Simulation summary

| formula | symmetry | case | experiment | method | result |
|---|---|---|---|---|---|
| CsCu2Cl3 | Cmcm | +0.8% biaxial strain in the (001) plane | CsCu2Cl3 (Cmcm): a = 9.49, b = 11.88, c = 5.61 Å (diffraction, on the paper's own axes) | DFT (r2SCAN) | a-axis length 9.888 Å; unit-cell edge length b 12.31 Å; unit-cell parameter c 5.228 Å; crystal density 3.825 g/cm³; mean distance to the closest neighbouring atom 2.512 Å; smallest first-neighbour distance of cesium 3.512 Å |
| La3Ni2Sn7 | #65 | - | - | DFT (PBE) | a-axis length 4.654 Å; unit-cell edge length b 27.83 Å; unit-cell parameter c 4.648 Å |
| Nb2AsP | #44 | +2% [001] uniaxial strain | - | DFT (PBE) | a-axis length 3.385 Å; unit-cell edge length b 10.21 Å; unit-cell parameter c 11.82 Å; crystal density 7.111 g/cm³; mean distance to the closest neighbouring atom 2.579 Å; smallest first-neighbour distance of arsenic 2.585 Å |
| Cd2ZnTe3 | Imm2 | -0.75% uniaxial strain along [001] | - | DFT (PBEsol) | a-axis length 4.489 Å; unit-cell edge length b 13.49 Å; unit-cell parameter c 6.316 Å; crystal density 5.842 g/cm³; mean distance to the closest neighbouring atom 2.688 Å; smallest first-neighbour distance of zinc 2.625 Å |
| GdEu2VC7 | #63 | - | - | PBE+U | a-axis length 3.708 Å; unit-cell edge length b 13.10 Å; unit-cell parameter c 12.75 Å |
| YGe2InTe5 | #156 | under biaxial strain of -2% in the (0001) plane | - | rev-vdW-DF2 | a-axis length 4.189 Å; unit-cell parameter c 17.39 Å; crystal density 6.200 g/cm³; mean distance to the closest neighbouring atom 2.935 Å; smallest first-neighbour distance of tellurium 2.856 Å; largest Te–ligand distance in the first coordination shell 3.206 Å |
| CuTlO2 | #123 | P = 12 GPa, initial space group P4/mmm | - | DFT (PBE) | a-axis length 3.906 Å; unit-cell parameter c 3.193 Å; crystal density 10.22 g/cm³; mean distance to the closest neighbouring atom 2.096 Å; shortest distance between copper and a neighbouring atom 1.953 Å |
| MoO3 | Cmcm | at 4 GPa | MoO3 (orthorhombic, Pnma) at ambient pressure: density = 4.692 g/cm³ | rev-vdW-DF2 | a-axis length 3.747 Å; unit-cell edge length b 13.35 Å; unit-cell parameter c 3.744 Å; crystal density 5.105 g/cm³; mean distance to the closest neighbouring atom 1.799 Å; smallest first-neighbour distance of oxygen 1.679 Å |
| CrNiTe2 | #164 | -1.5% [11-20] uniaxial strain | - | DFT (PBEsol) | a-axis length 3.939 Å; unit-cell parameter c 5.654 Å; crystal density 8.073 g/cm³; mean distance to the closest neighbouring atom 2.649 Å; smallest first-neighbour distance of chromium 2.692 Å; largest Cr–ligand distance in the first coordination shell 2.827 Å |
| Hf3TiO8 | #121 | - | - | DFT (PBE) | a-axis length 5.034 Å; unit-cell parameter c 10.47 Å; crystal density 8.907 g/cm³; mean distance to the closest neighbouring atom 1.981 Å |
| Hg3STe2 | #156 | +0.75% [0001] uniaxial strain | - | DFT (PBEsol) | a-axis length 4.454 Å; unit-cell parameter c 11.03 Å; crystal density 7.795 g/cm³; mean distance to the closest neighbouring atom 2.686 Å; smallest first-neighbour distance of sulfur 2.541 Å; largest S–ligand distance in the first coordination shell 2.660 Å |
| PdPtTe2 | #164 | at p = 2 GPa | - | DFT (PBEsol) | a-axis length 4.183 Å; unit-cell parameter c 5.574 Å; crystal density 10.95 g/cm³; mean distance to the closest neighbouring atom 2.776 Å; smallest first-neighbour distance of palladium 2.787 Å; largest Pd–ligand distance in the first coordination shell 2.804 Å |